First-principles data

r2SCAN+rVV10 gives Zn3SeS2 (P31) a net magnetic moment μ of 0.0 μB/atom.
r2SCAN+U+rVV10 predicts that K2MoBr6 (P4/mnc) has a largest atomic magnetic moment of 1.64 μB, a magnetisation μ_0M of 0.00 T and an energy by which FM order is favored over the best competing order of -3 meV per magnetic atom.
derived from G0W0@HSE06 gives chalcopyrite CdSiAs2 a G₀W₀ quasiparticle gap opening relative to HSE06 of 0.23 eV.
r2SCAN+rVV10 predicts that Ge3Se7 (C2221) has a theoretical density of 4.63 g/cm^3, an energy above the lowest-energy combination of other phases of 16 meV atom⁻¹ and a cohesive energy per atom of 3.36 eV atom⁻¹. Measurements on Ge0.30Se0.70 (alloy, amorphous) find a density of 4.34 g/cm³.
r²SCAN gives the lithium copper aluminum telluride LiCu3Al4Te8 (P-4) a volume per atom of 28 A^3/atom.
r²SCAN gives the calcium nitride Ca3N2 (Pnma) a net magnetic moment μ of 0.0 μB/atom.
r2SCAN+rVV10 gives SnPdFeGeS4 (P21) a volume per atom of 18 A^3/atom.
r2SCAN+rVV10 predicts that the indium niobium sulfide In3NbS6 (Cm) has a largest atomic magnetic moment of 0.43 μB, a magnetisation μ_0M of 0.00 T and an energy by which FM order is favored over the best competing order of -2 meV per magnetic atom.
r²SCAN gives TcTa2K3O8F (Cmmm) a volume per atom of 13 A^3/atom.
r2SCAN+U predicts that MnSnO4 (I41md) has a calculated bandgap of 1.3 eV.
GGA-PBEsol gives the magnesium palladium hydride Mg2Pd2H (Cmce) a shear elastic modulus of 33 GPa and a Young's modulus of elasticity of 89 GPa.
r²SCAN gives the W-Mo-Fe compound WMoFe2 (R3m) an enthalpy of formation of 0.1 eV atom⁻¹.
r²SCAN gives the iridium oxide Ir3O5 (Pmn21) a volume per atom of 11 A^3/atom.
r²SCAN gives the iron ruthenium oxide FeRuO4 (P21/c) an energy by which FM order is favored over the best competing order of -36 meV per magnetic atom.
r²SCAN gives the sodium iron phosphide NaFe6P4 (P-6m2) (remark: the magnetic order is undecided) a largest atomic magnetic moment of 2.53 μB, a magnetisation μ_0M of 0.01 T, an absolute spin polarisation at the Fermi level of 1 % and an energy by which FM order is favored over the best competing order of -48.8 meV per magnetic atom.
r2SCAN+U gives the manganese oxide MnO (P42/mnm) a bulk modulus B of 108 GPa. In experiments on MnO (Fm-3m), the bulk modulus is 144 GPa (powder, high-pressure X-ray diffraction).